DFT results

We ran revPBE on the (100) surface of ZnTeO4 (Pnma) (9.7 Å film) and found that its vacuum work function is 5.52 eV.
We ran PBEsol+D3 on Ge substituting for Si in SiO2 (P6322) (1 in 12) (remark: doubtful: it includes the strain energy of another functional's geometry) and found that its energy of substitution is 3.67 eV.
When a (111)-oriented surface of Mg-Zr compound MgZr₃ (Pm-3m, cubic) (7.7 Å thick layer) is calculated with DFT (PBE), the vacuum work function is 4.05 eV.
We ran PW91 on HfGeSi₄N₈ (I-4, tetragonal) (remark: doubtful) and found that its reciprocal of the direction-averaged inverse hole effective mass is 2.221 m₀.
We ran PET-MAD-S 1.6 (machine-learned potential) on the (11-20) surface of TaCu (P-6m2) (5.6 Å film) and found that its surface energy is 1.99 J m-2.
Measurements on ZnSnO3 (R-3) find an optical gap of 3.7 eV (at an unstated temperature, by optical absorption). We ran DFT (PBEsol) on ilmenite-type ZnSnO3 (R-3) and found that its calculated direct band gap is 1.524 eV.
We ran DFT (PBEsol) on a neutral indium-site vacancy (V_In) in YScIn₂N₄ (yttrium scandium indium nitride) (Pmmm, orthorhombic) (32 atoms/cell) (remark: doubtful: the moment doesn't fit the electron count, so bands are partly filled on this k-mesh) and found that its total spin moment ms of the cell is 0.508 Bohr magnetons and its largest atomic spin magnetic moment is 0.047 Bohr magnetons.
When a (100)-oriented surface of LaRhGe₃ (lanthanum rhodium germanide) (I4mm, tetragonal) (4.4 Å thick layer) is calculated with WC, the surface energy is 1.17 J m-2.
We ran DFT (PBE) on a (10-10)-oriented surface of VMoN₂ (vanadium molybdenum nitride) (P-3m1, trigonal) (7.3 Å thick layer) and found that its surface energy is 2.07 J m-2.
We ran PET-OMat-S (machine-learned potential) on a silicon substitutional on phosphorus (Si_P) in Y₂PF₃ (Cmmm, orthorhombic) (sublattice concentration 1/4) and found that its energy of substitution is 2.53 eV.
We ran DFT (PBE) on InGa2Al3As3P3 (P1) and found that its me* is 0.12 m₀.
When Ni (Fm-3m) is measured, the mean surface energy is 2.28 J/m². We ran DFT (PBE) on a (111)-oriented surface of fcc Ni (16.3 Å thick layer) and found that its surface energy is 1.92 J m-2.
We ran rev-vdW-DF2 on a sheet of 1T-PtSe2 (P-3m1) (2 layers) and found that its ionization potential is 5.11 eV.
When a (110)-oriented surface of Co-Ni-Al compound CoNiAl₂ (P4/mmm, tetragonal) (8.2 Å thick layer) is calculated with SevenNet-0 (machine-learned potential), the surface energy is 1.47 J m-2.
We ran DFT (PBEsol) on a neutral C vacancy (site 4 of 4) in CaMgC4 (Cm) (24-atom cell) and found that its total spin moment ms of the cell is 1.999 Bohr magnetons and its largest atomic spin magnetic moment is 0.732 Bohr magnetons.
When the (11-20) surface of CdMnSeTe (R3m) (4.4 Å film) is calculated with DFT (PBEsol) (remark: not the ground state), the electron affinity χ is 4.13 eV.
We ran SCAN on In4Al2B2Sb3As5 (Amm2) and found that its E_form is -0.06 eV atom⁻¹.
When the (10-10) surface of BaCP2 (R-3m) (9.0 Å film) is calculated with DFT (PBEsol), the surface energy is 0.03 J m-2.
We ran optB88-vdW on a (11-20)-oriented surface of LaRu₃SiSb (P-6m2, hexagonal) (11.5 Å thick layer) (remark: doubtful: it includes the strain energy of another functional's geometry) and found that its surface energy is 1.52 J m-2.
We ran DFT (PBE) on the Ba-Ga-Au compound BaGa₂Au₃ (P-3m1, trigonal) and found that its density of states within about 0.4 eV of the Fermi energy is 0.415 states/eV per atom.
When a (100)-oriented surface of MnP-type RuP (5.5 Å thick layer) is calculated with DFT (PBE) (remark: doubtful: it includes the strain energy of another functional's geometry), the surface energy is 2.27 J m-2.
We ran AM05 on a tantalum substitutional on chromium (Ta_Cr) in CrSi₂ (chromium silicide) (I4/mmm, tetragonal) (sublattice concentration 1/9) (remark: doubtful: it includes the strain energy of another functional's geometry) and found that its energy of substitution is 0.82 eV.
We ran DFT (PBE) on the (11-20) surface of In3NAs2 (P3m1) (6.0 Å film) and found that its ionization potential is 4.85 eV.
We ran DFT (PBEsol) on LaTaN₂O (Fmmm, orthorhombic) and found that its length of lattice vector a is 7.837 angstrom, its b is 7.968 angstrom, its lattice parameter c is 8.237 angstrom, its crystallographic density Dx is 9.397 g/cc, its average nearest-neighbor distance is 2.133 angstrom and its shortest nearest-neighbor distance is 2.024 angstrom.
When a vanadium substitutional on tantalum in α-Ta₂C (sublattice concentration 1/18) is calculated with DFT (PBE), the density of states within about 0.4 eV of the Fermi energy is 0.293 states/eV per atom.
When the (100) surface of CsO3Cl (Pmn21) (13.1 Å film) is calculated with DFT (PBE), the calculated bandgap is 5.22 eV.
When a (101)-oriented surface of Co-Sn compound CoSn₂ (I4/mcm, tetragonal) (8.2 Å thick layer) is calculated with r2SCAN meta-GGA, the calculated bandgap is 0.00 eV.
We ran DFT (PBEsol) on an indium substitutional on aluminum (In_Al) in Cr3Si-type Nb₃Al (sublattice concentration 1/8) and found that its density of states within about 0.4 eV of the Fermi energy is 1.236 states/eV per atom.
We ran MACE-MPA-0 (machine-learned potential) on CoCuSi₂ (cobalt copper silicide) (Pmc2₁, orthorhombic) and found that its E_form is -0.24 eV atom⁻¹.
We ran r2SCAN meta-GGA on the (110) surface of zinc-blende GaN (F-43m) (9.7 Å film) (remark: doubtful: it includes the strain energy of another functional's geometry) and found that its surface energy is 1.97 J m-2.
We ran DFT (PBE) on the (110) surface of Ru2FeSi (Fm-3m) (6.3 Å film) and found that its surface energy is 2.18 J m-2.
We ran r2SCAN meta-GGA on an isolated sheet of SnPtTeSSe₂ (remark: doubtful) and found that its electron affinity χ is 4.43 eV.